When Be2SiO4 (space group R-3) is calculated with B3LYP, the orientation-averaged shear modulus G is 106 GPa, the aggregate Young's modulus is 267 GPa, the Poisson's ratio (polycrystalline average) is 0.260, the stiffness matrix element C11 is 330 GPa, the stiffness matrix element C12 is 133 GPa and the stiffness matrix element C13 is 86.1 GPa. Experimentally, Be2SiO4 (R-3) has a shear modulus of 98.9 GPa (isotropic average of measured elastic constants), a C11 of 341.9 GPa (phenacite, single crystal, 298 K), a C12 of 148 GPa and a C13 of 136 GPa (phenacite, single crystal, 298 K).
When rock-salt EuTe (space group Fm-3m, No. 225) is calculated with r²SCANh, the orientation-averaged shear modulus G is 24.6 GPa, the aggregate Young's modulus is 60.0 GPa, the Poisson's ratio (polycrystalline average) is 0.222, the stiffness matrix element C11 is 90.9 GPa, the stiffness matrix element C12 is 8.6 GPa and the stiffness matrix element C13 is 8.6 GPa. Experiment gives EuTe (Fm-3m) a C11 of 93.6 GPa (single crystal, 77.6 K, ultrasonic velocities) and a C12 of 6.7 GPa (single crystal, 77.6 K, ultrasonic velocities).
When hcp Co (space group P6_3/mmc, No. 194) is calculated with optB86b-vdW, the orientation-averaged shear modulus G is 114 GPa, the aggregate Young's modulus is 294 GPa, the Poisson's ratio (polycrystalline average) is 0.289, the stiffness matrix element C11 is 392 GPa, the stiffness matrix element C12 is 183 GPa and the stiffness matrix element C13 is 125 GPa. Experiment gives it a shear modulus of 76.5 GPa, a Young's modulus of 200 GPa (hcp), a Poisson's ratio of 0.31 (polycrystal, 295 K), a C11 of 307 GPa (hexagonal, single crystal, 298 K, adiabatic), a C12 of 165 GPa (hcp, single crystal, 298 K, adiabatic) and a C13 of 102.1 GPa (hcp).
We ran HSE06+D3 on half-Heusler ZrNiSn (space group F-43m) and found that its orientation-averaged shear modulus G is 91.8 GPa, its aggregate Young's modulus is 228 GPa, its Poisson's ratio (polycrystalline average) is 0.243, its stiffness matrix element C11 is 290 GPa, its stiffness matrix element C12 is 77.3 GPa and its stiffness matrix element C13 is 77.3 GPa. When it is measured, the shear modulus is 75.1 GPa (half-Heusler, isotropic polycrystal, printed as c44, RUS), the Young's modulus is 187.7 GPa (half-Heusler, polycrystal, RUS) and the Poisson's ratio is 0.249 (half-Heusler, polycrystal, hot-pressed).